{"compound": "HInO2", "space_group": "Pmn21, No. 31", "system": "-3.6% equibiaxial strain in (001)", "method": "r²SCAN+D4", "V/N [Å^3/atom]": 9.5, "lab value": "unstrained HInO2 (Pmn21): volume = 9.80 Å³/atom (diffraction)"}
{"compound": "orthorhombic lanthanum tantalate", "system": "-1.2% equibiaxial strain in (001)", "method": "DFT (PBE)", "distance from Ta to its farthest first-shell neighbor [Å]": 2.125, "out-of-plane strain normal to (001) [%]": 1.160}
{"compound": "CdZnS2", "space_group": "P3m1, No. 156", "system": "-2.4% equibiaxial strain in (0001)", "method": "Stillinger-Weber (force field)", "V/N [Å^3/atom]": 21.5}
{"compound": "TaMnRuAl", "space_group": "F-43m, No. 216", "system": "-1.5% equibiaxial strain in (001)", "method": "PET-OMat-S (machine-learned potential)", "V/N [Å^3/atom]": 14.0}
{"compound": "PbGePAs", "space_group": "R3m, No. 160", "method": "rev-vdW-DF2", "formation enthalpy [eV atom⁻¹]": 0.11}
{"compound": "WAs2O7", "space_group": "P21/c", "method": "DFT (LDA)", "calculated VBM–CBM gap [eV]": 2.60}
{"compound": "Al3P2As", "space_group": "Imm2", "method": "DFT (r2SCAN)", "density [g/cm^3]": 2.838, "average nearest-neighbour interatomic distance [Å]": 2.382, "lattice constant a [Å]": 3.917, "unit cell dimension b [Å]": 11.75, "lattice parameter c [Å]": 5.538, "mean distance between the aluminum site and the 4 closest atoms [Å]": 2.399}
{"compound": "BaPbSn2O6", "space_group": "Amm2", "method": "DFT (PBE)", "density [g/cm^3]": 7.831, "average nearest-neighbour interatomic distance [Å]": 2.183, "lattice constant a [Å]": 8.297, "unit cell dimension b [Å]": 5.867, "lattice parameter c [Å]": 5.906, "mean distance between the tin site and the 6 closest atoms [Å]": 2.082}
{"compound": "BSb (boron antimonide)", "space_group": "P-6m2, No. 187", "method": "TASK", "calculated VBM–CBM gap [eV]": 0.38}
{"compound": "cubic strontium fluoride", "space_group": "Fm-3m, No. 225", "method": "r²SCAN+rVV10", "V/N [Å^3/atom]": 16.0, "lab value": "volume = 16.26 Å³/atom (diffraction)"}
{"compound": "LiB", "space_group": "P63/mmc", "system": "+6.75% shear strain between [0001] and [1-100]", "method": "SCAN", "mean density of states in a window of roughly ±0.2 eV centred on E_F [states/eV per atom]": 0.134, "total energy per atom referenced to zero strain [meV per atom]": 1.200, "shear stress τ [GPa]": 0.512}
{"compound": "In5GaSb6", "space_group": "P-4m2, No. 115", "method": "PET-MAD-S 1.6+D3(BJ) (machine-learned potential)", "formation enthalpy [eV atom⁻¹]": -0.20}
{"compound": "ZrTaTi2Si4", "space_group": "Pmm2, No. 25", "method": "DFT (PBEsol)", "formation enthalpy [eV atom⁻¹]": -0.51}
{"compound": "Pb3SiGe4", "space_group": "P-43m, No. 215", "system": "fixed Sn3SiGe4 cell", "method": "r²SCAN+SOC", "mean density of states in a window of roughly ±0.2 eV centred on E_F [states/eV per atom]": 0.066}
{"compound": "In6PAs5", "space_group": "P3m1, No. 156", "system": "-1.2% equibiaxial strain in (0001)", "method": "PET-OMAD-S (machine-learned potential)", "total energy per atom referenced to zero strain [meV per atom]": 2.818, "average in-plane stress (tensile positive) [GPa]": -1.389}
{"compound": "CrFe4B2Si", "space_group": "I4/mcm, No. 140", "system": "P = 5 GPa", "method": "DFT (PBEsol)", "dilatation ΔV/V [%]": -2.139}